Simulation summary

compound; symmetry; case; theory; remark; V/N [Å3/atom]; experiment
V2AlC (vanadium aluminum carbide); R-3m, no. 166; -; r²SCAN+SOC; -; 12.1; -
MgNiO2; I41/amd; -1% biaxial strain in the (001) plane; r²SCAN; not the ground state; 9.1; -
RbKPdBr2Cl2; P2/m, no. 10; -; LDA; -; 29.0; -
Br (bromine); I4/m, no. 87; -; LDA; -; 32.0; Br (Cmce): volume 32.25 Å³/atom (80 K, diffraction)
Y5RuAl4; P4/mmm; -; r²SCAN+D3(BJ); -; 22.2; -
RhAg4; I4/m; +2.4% uniaxial strain along [001]; BLYP; -; 18.4; -
Zr2S; P-3m1, no. 164; -; PET-MAD-S 1.6 (machine-learned potential); -; 20.3; -
A15 Nb3Ge; Pm-3n; +1.5% uniaxial strain along [001]; GGA-PBEsol; -; 16.7; unstrained Nb3Ge (Pm-3n): volume 17.25 Å³/atom (diffraction)
ZnAg; P-3m1, no. 164; -; optPBE-vdW; -; 16.7; ZnAg (Pm-3m): volume 15.72 Å³/atom (diffraction)
LiO2Cl; C2/c, no. 15; -; MACE-MPA-0 (machine-learned potential); -; 12.6; LiO2Cl (P42/ncm): volume 14.35 Å³/atom (293 K, diffraction)
SrMgZn4; P6/mmm, no. 191; -; GGA-PBEsol; -; 20.1; -
CdGa4Bi4Te; R3m, no. 160; -; r²SCAN+D3(BJ)-ATM; -; 32.2; -